DFT results

Crystal & Symmetry & Case & Method & Result \\
\hline
CsLaTh$_2$O$_6$ & P6$_3$/mmc & - & hybrid DFT (HSE06) & formation energy from the elements -3.41 eV atom⁻¹ \\
CsScGaThTe$_2$ & P3m1 & - & DFT (r2SCAN) & average volume per atom 34.4 Å^3/atom \\
RePt(10$\bar{1}$0) slab & P$\bar{6}$m2 & - & DFT (r2SCAN) & surface energy 2.49 J/m2 \\
LuBiAsCl3 & P-3 & interstitial H & r²SCAN+rVV10, against HSE06's band edges & donor level below the CBM 1.61 eV; formation energy of interstitial H⁺ with the Fermi level at the valence band maximum 0.98 eV \\
Zr$_2$CuSi$_2$PSe & P4/nmm & - & r²SCAN+rVV10 & crystal density 5.91 g/cm³; cohesive energy per atom 5.55 eV atom⁻¹; density of states at the Fermi level 0.116 per eV per atom \\
Mn$_3$Ga & I4/mmm & - & DFT (r2SCAN) & formation energy from the elements -0.16 eV atom⁻¹ \\
Mg$_{21}$Ta$_{10}$N$_{30}$ & Cm & - & DFT (PBEsol) & formation energy from the elements -1.11 eV atom⁻¹ \\
Lu2ZrN3 & P63/mmc & - & DFT (r2SCAN) & average volume per atom 12.8 Å^3/atom \\
ThMo6S8 & R-3 & - & DFT (r2SCAN) & average volume per atom 18.4 Å^3/atom \\
Sc$_6$WN$_8$(210) slab & Fm$\bar{3}$m & - & DFT (r2SCAN) & surface energy 1.87 J/m2 \\
Mn$_2$FeAl$_3$ & P4/mmm & - & DFT (r2SCAN) & G-modulus 80 GPa; modulus of elasticity in tension 196 GPa \\
LiMg$_2$NiO$_4$ & Cmce & - & r²SCAN+U & average volume per atom 8.8 Å^3/atom \\
Zn$_9$O$_8$(OH)F & Pnma & - & HSE06+D3 & calculated bandgap energy 2.71 eV \\
LaHf2NbC2N2 & R-3m & - & DFT (r2SCAN) & formation energy from the elements -1.31 eV atom⁻¹ \\
SrLa$_2$Rh$_4$As$_4$ & Pmmm & - & DFT (r2SCAN) & crystal density 7.93 g/cm³; signed distance to the hull of all other phases (positive above) 30 meV atom⁻¹; cohesive energy per atom 5.00 eV atom⁻¹; density of states at the Fermi level 0.45 per eV per atom \\
BaMg$_3$Ga$_2$Ge$_2$O$_{10}$Cl$_2$ & P2$_1$/m & - & derived from a search for surface states (r²SCAN) & bulk bandgap retention at the surface with a semilocal functional 97 % \\
Fe9GaGe2 & P63/mmc & - & DFT (r2SCAN) & G-modulus 50 GPa; modulus of elasticity in tension 134 GPa \\
NaSr$_5$Zn$_6$O$_{12}$ & Pm & - & DFT (r2SCAN) & average volume per atom 13.5 Å^3/atom \\
GeAs2O7 & P-1 & - & G₀W₀@r²SCAN & calculated E$_g$^G₀W₀ 5.95 eV \\
CaLuYO$_4$ & Pnma & - & PBEsol ΔSCF, scaled to measurement & estimated energy of the first Ce³⁺ 4f–5d absorption band 2.86 eV \\
Ag2CdSnS4 & I-4 & (101) surface & r²SCAN+rVV10 & surface energy 0.50 J/m2 \\
Li2MgB4C4 & P2/c & (100) surface & HSE06, as a correction to r²SCAN+rVV10 & HSE06 ionization potential 1.45 eV; electron affinity χ calculated with HSE06 -0.46 eV \\
Ca14Ac7P6NI28 & P1 & - & hybrid DFT (HSE06) & calculated minimum direct band gap 2.46 eV \\
Ba$_2$Sr$_4$Hf$_3$O$_{10}$S$_2$ & Cmce & - & DFT (r2SCAN) & energy gain upon hole self-trapping 0.03 eV; single-particle level of the hole polaron measured from the VBM 1.14 eV \\